Computed values

| compound | symmetry | case | measured | method | remark | result |
|---|---|---|---|---|---|---|
| orthorhombic Al₂GaSb₂As | Imm2, No. 44 | - | - | PBE | - | formation energy -0.23 eV/atom |
| RuMoCN | P-6m2 | - | - | PW91 | - | density of states within about 0.2 eV of the Fermi level 0.693 states/eV per atom |
| cubic Ti₈CaSr₇O₂₄ | Pm3̄m, No. 221 | under biaxial strain of +0.5% in the (111) plane | - | PET-OMat-S (machine-learned potential) | - | energy relative to the unstrained cell 0.640 meV/atom; mean in-plane stress, positive in tension 1.655 GPa |
| GaB3N2As2 | Pmm2 | - | - | LDA | doubtful: the gap is so narrow that the bands may be inverted | mean electron effective mass 0.43 m_e |
| tetragonal ordered FeS₀.₇₅Te₀.₂₅ | P4mm, No. 99 | - | - | LDA | - | density of states within about 0.2 eV of the Fermi level 0.646 states/eV per atom; largest spin moment on one atom 0.001 μB |
| tetragonal Co₄Ni₄CN | P4/mmm, No. 123 | - | - | r²SCAN | - | net magnetic moment 0.88 μB/atom |
| rhombohedral CdBeSSe | R3m, No. 160 | - | - | LDA | - | hole mass (harmonic mean over directions) 0.375 m_e |
| monoclinic Pb₄S₂SeTe | Pm, No. 6 | - | - | r2SCAN+rVV10 | - | calculated band gap 0.52 eV |
| monoclinic SiCO₄ | P2₁, No. 4 | under biaxial strain of +2.4% in the (010) plane | - | r2SCAN+D4 | - | calculated band gap 7.10 eV |
| MoReW₂O₈ | - | two-dimensional (2D) nanosheet | - | PBEsol | - | work function 4.84 eV |
| monoclinic AuPt | Pm, No. 6 | - | - | PBEsol | - | density of states within about 0.2 eV of the Fermi level 0.821 states/eV per atom |
| ScYO3 | R3c | -0.75% uniaxial strain along [0001] | - | PBEsol | - | volume 12.6 Å³/atom |
| trigonal ordered ZrS₀.₅Se₁.₅ | P3̄m1, No. 164 | - | - | r2SCAN+D3(BJ) | - | volume 24.9 Å³/atom |
| tetragonal SnTiSr₂O₆ | I4/m, No. 87 | under biaxial strain of +2.4% in the (001) plane | - | PBE | - | energy relative to the unstrained cell 11.54 meV/atom; mean in-plane stress, positive in tension 6.006 GPa |
| hcp Ag | P6₃/mmc, No. 194 | - | volume = 17.81 Å³/atom (diffraction) | PBE+D3(BJ) | - | volume 17.0 Å³/atom |
| β-PdBi₂ | - | - | - | LDA | - | density of states within about 0.2 eV of the Fermi level 0.417 states/eV per atom; mean Fermi velocity 8.629 10⁵ m/s |
| VSeTe | - | sheet, +1% uniaxial strain along a shortest lattice vector | - | r2SCAN+rVV10 | - | largest spin moment on one atom 1.248 μB; energy relative to the unstrained cell 0.715 meV/atom; uniaxial stress, positive in tension 0.663 N/m |
| AgCu3O2 | R-3m | at 8 GPa | - | B3LYP | - | calculated smallest direct gap 2.387 eV |
| In5GaSb6 | C2/m | at 1 GPa | - | r²SCAN | - | longest distance from Sb to its first shell of neighbours 3.078 Å; change in volume -1.704 % |
| cubic ordered In₀.₇₅Ga₀.₂₅P | I4̄3m, No. 217 | - | - | PBE | - | density of states within about 0.2 eV of the Fermi level 0.403 states/eV per atom |
| orthorhombic Al₇Ru₂Nb₃ | Fmmm, No. 69 | under biaxial strain of -0.5% in the (100) plane | - | r²SCAN | - | lattice constant a 5.487 Å; lattice constant b 8.152 Å; lattice constant c 16.45 Å; density 6.044 g/cm³; mean distance to the nearest neighbour 2.716 Å; shortest distance from Al to its first shell of neighbours 2.721 Å |
| FeBr₂ | - | two-dimensional (2D) nanosheet | - | PBE | - | lowest optical phonon at the zone centre (negative if imaginary) 84.82 cm⁻¹ |
| monoclinic NiWTi₂Si₄ | Pm, No. 6 | - | - | PBEsol | - | density of states within about 0.2 eV of the Fermi level 0.475 states/eV per atom |
| rhombohedral GaInS₃ | R3c, No. 161 | +4.5% [112̄0]/[11̄00] shear strain | - | SevenNet-0 (machine-learned potential) | - | energy relative to the unstrained cell -0.636 meV/atom; shear stress 0.085 GPa |
| InGaN2 | R-3m | - | - | r2SCAN+D3(BJ) | without LO-TO splitting | highest zone-center phonon frequency 602 cm-1 |
| Cr3MnSi4 | R3 | -1.6% biaxial strain in the (0001) plane | - | PBE | - | calculated band gap 0.00 eV |
| CoMnSeTe | - | two-dimensional (2D) nanosheet | - | LDA | - | net magnetic moment 0.21 μB/atom |
| monoclinic CuCoHf₄ | C2/m, No. 12 | +0.75% [010] uniaxial strain | - | PBE | - | lattice constant a 11.22 Å; lattice constant b 3.204 Å; lattice constant c 6.380 Å; density 12.64 g/cm³; mean distance to the nearest neighbour 2.783 Å; shortest distance from Cu to its first shell of neighbours 2.812 Å |
| monoclinic Zr₃TaSi₂Ge₂ | Pm, No. 6 | - | - | PET-MAD-S 1.6 (machine-learned potential) | without LO-TO splitting | highest zone-center phonon frequency 351 cm-1 |
| hexagonal ReMoS₄ | P6̄m2, No. 187 | - | - | PBE | - | density of states within about 0.2 eV of the Fermi level 0.556 states/eV per atom |
| monoclinic ordered Sn₀.₇₅Si₀.₂₅O₂ | P2/m, No. 10 | at a pressure of 20 GPa | - | GLLB-SC | - | hole mass (harmonic mean over directions) 2.277 m_e |
| hexagonal ZrLu₂N₂S₂ | P6̄m2, No. 187 | - | - | PBE | - | hole mass (harmonic mean over directions) 0.258 m_e |